Computed values

Task: estimate the revTPSS result for TiMoZn$_{4}$ in F$\bar{4}$3m, #216.
Answer: energy of formation -0.16 eV/atom

Q: What does CAM-B3LYP give for cadmium(II) sulfide (CdS) in I4/m, #87 (remark: without LO-TO splitting)?
A: The top optical phonon is 346 cm-1.
Experiment gives CdS (F-43m) a highest zone-centre phonon of 246 cm⁻¹ (film, 4.1 nm, 100 K, in situ resonant Raman).

Q: What does r²SCAN give for GaAl$_{2}$As$_{2}$P in Cm, #8?
A: The density is 3.828 g/cm³, the mean distance to the nearest neighbour is 2.400 Å, the lattice constant a is 13.14 Å, the lattice constant b is 3.967 Å, the lattice constant c is 5.601 Å and the β of the conventional cell is 115.2 °.

Task: estimate the GGA-PBEsol result for CdAlPSe in R3m, #160.
Answer: energy of formation -0.53 eV/atom

Q: What does r²SCAN give for GaAlNP in Pmc2$_{1}$, #26 (at 6 gigapascals)?
A: The lattice constant a is 3.458 Å, the lattice constant b is 5.960 Å, the lattice constant c is 5.613 Å, the density is 4.068 g/cm³, the mean distance to the nearest neighbour is 2.015 Å and the shortest distance from Al to its first shell of neighbours is 1.876 Å.

Q: What does GGA-PBEsol give for CaAu4Sb in F-43m (remark: without LO-TO splitting)?
A: The top optical phonon is 202 cm-1.

Task: estimate the DSH+SOC result for HfPt$_{2}$Se$_{5}$Te in Cm, #8.
Answer: theoretical band gap 0.73 eV

Q: What does TASK give for PtTeSe$_{4}$ in C2/m, #12?
A: The hole mass (harmonic mean over directions) is 0.520 m_e.

Q: What does r²SCAN give for YPbGe in Pm, #6?
A: The density is 8.142 g/cm³, the mean distance to the nearest neighbour is 2.972 Å, the mean distance from Ge to its 2 nearest neighbours is 2.917 Å and the mean distance from Pb to its 2 nearest neighbours is 2.917 Å.

Q: What does r²SCAN give for PbGe$_{6}$Si in P3m1, #156?
A: The lowest optical phonon at the zone centre (negative if imaginary) is 34.58 cm⁻¹.

Task: estimate the r2SCAN+rVV10+SOC result for FeGa$_{2}$Si in P6$_{3}$/mmc, #194 ((0001) plane strained biaxially by -2.4%).
Answer: volume 12.9 Å³/atom

Q: What does HISS give for Sr$_{2}$Au$_{3}$Si in R$\bar{3}$m, #166?
A: The lowest optical phonon at the zone centre (negative if imaginary) is 20.89 cm⁻¹.

Q: What does GGA-PBEsol give for TiNbZn in Imm2, #44?
A: The density of states within about 0.2 eV of the Fermi level is 0.673 states/eV per atom, the mean Fermi velocity is 3.623 10⁵ m/s, the shear modulus (Hill average) is 68.00 GPa, the Young's modulus (Hill average) is 176.1 GPa, the Drude plasma energy (mean over directions) is 4.042 eV and the resistivity times mean free path, ρλ (mean over directions) is 12.45 10⁻¹⁶ Ω m².

Task: estimate the r²SCAN result for BeZn3Se2Te2 in Pmm2 (at 4.5 GPa) (remark: without LO-TO splitting).
Answer: top optical phonon 507 cm-1

Task: estimate the r²SCAN result for HfPt$_{2}$Cu in I4/mmm, #139.
Answer: density of states within about 0.2 eV of the Fermi level 0.345 states/eV per atom and mean Fermi velocity 6.146 10⁵ m/s

Task: estimate the HSE result for SrZrV2O8 in P-3m1.
Answer: volume 15.7 Å³/atom